Computed values

With HSE06 hybrid DFT, we obtain for Mg2CdZn2Te5 [I-4m2] a V/N of 32 Å3/atom.
With r2SCAN+D3(BJ), we obtain for C6H6In2F2O4 [P-1] a V/N of 11 Å3/atom.
With rVV10, we obtain for CH4N2O [Pnma] (at 2 gigapascals) a V/N of 7 Å3/atom.
When WCa3O6 (P21/c) is measured, the volume is 12.91 Å³/atom (diffraction). With HSE06 hybrid DFT, we obtain for double perovskite WCa3O6 a V/N of 13 Å3/atom.
Calculations on Zn2Hg2S3Te [R3m] with GGA-PBEsol yield a V/N of 24 Å3/atom.
Calculations on NiCuAl4Ru6 [P3m1] with GGA-PBEsol yield a V/N of 13 Å3/atom.
Calculations on NiPt2Mn3Fe2 [Pmm2] (-1.5% isotropic strain within the (001) plane) with GGA-PBEsol yield a V/N of 12 Å3/atom.
With r2SCAN meta-GGA, we obtain for Si2GeSn [Pmm2] (+1.5% biaxial strain in the (001) plane) a V/N of 24 Å3/atom.
Calculations on SnZn2GeP4 [C2] (C2-ordered) with r2SCAN meta-GGA yield a V/N of 21 Å3/atom.
Calculations on MgGa2GeO6 [R3] with GGA-PBEsol yield a V/N of 10 Å3/atom.
With r2SCAN meta-GGA, we obtain for LaPt2Ni [P4/mmm] a V/N of 18 Å3/atom.
With DFT-LDA, we obtain for Cd3BN3 [P4/mmm] a V/N of 13 Å3/atom.
With GGA-PBEsol, we obtain for La2MnRu3As4 [P-4m2] a V/N of 18 Å3/atom.
With SevenNet-0 (machine-learned potential), we obtain for Mg2Pb5Se2Te5 [R3m] a V/N of 31 Å3/atom.
Calculations on Cd3Hg2Se4Te [Imm2] with r2SCAN meta-GGA yield a V/N of 30 Å3/atom.
In experiments on Co2Ta (Fd-3m), the volume is 12.59 Å³/atom (diffraction). With HSE06 hybrid DFT, we obtain for C15 Co2Ta [Fd-3m] (remark: doubtful) a V/N of 14 Å3/atom.
Calculations on AgYO2 [P63/mmc] with PET-MAD-S 1.6 (machine-learned potential) yield a V/N of 16 Å3/atom.
Calculations on TaPt6Pb [P4/mmm] with optB88-vdW yield a V/N of 17 Å3/atom.
With GGA-PBEsol, we obtain for PtSrSb [P63/mmc] a V/N of 26 Å3/atom.
Calculations on NbTaS4 [R3m] with DFT-LDA yield a V/N of 18 Å3/atom.
Calculations on MgLi3 [I4/mmm] with MACE-MPA-0 (machine-learned potential) yield a V/N of 20 Å3/atom.
With GGA-PBEsol, we obtain for Li2SOH2 [Pm] a V/N of 12 Å3/atom.
Calculations on Tl2CaSr2As4 [C2/m] with PET-MAD-S 1.6 (machine-learned potential) yield a V/N of 28 Å3/atom.
With GGA-PBEsol, we obtain for Al4Cu5Pt [P3m1] (-3.6% isotropic strain within the (0001) plane) a V/N of 13 Å3/atom.
Calculations on Mg4HgS5 [I-4] with PET-OMat-S+D3(BJ) (machine-learned potential) yield a V/N of 23 Å3/atom.
Calculations on Al5B2P2As5 [R3m] with MACE-MPA-0 (machine-learned potential) yield a V/N of 20 Å3/atom.
In experiments on unstrained PtFe3 (Pm-3m), the volume is 12.97 Å³/atom (diffraction). With r2SCAN meta-GGA, we obtain for L12 PtFe3 [Pm-3m] (under uniaxial strain of +4.5% in the [110] direction) a V/N of 13 Å3/atom.
With r2SCAN+rVV10, we obtain for MoOBr2 [C2/m] (+1.2% isotropic strain within the (100) plane) a V/N of 22 Å3/atom.
Measurements on C14H30Cl2N4O8 (P1) at ambient pressure find a volume of 8.63 Å³/atom (293 K, diffraction). Calculations on C14H30Cl2N4O8 [P1] (at 2 GPa) with r2SCAN+D3(BJ) yield a V/N of 7 Å3/atom.
Calculations on D1a Cu4Ti (+4.5% isotropic strain within the (001) plane) with PET-OMat-S (machine-learned potential) yield a V/N of 13 Å3/atom.
With HSE06 hybrid DFT, we obtain for Bi2O2Te [I4/mmm] a V/N of 20 Å3/atom.
Calculations on In2AuNi2 [P3m1] with GGA-PBEsol yield a V/N of 17 Å3/atom.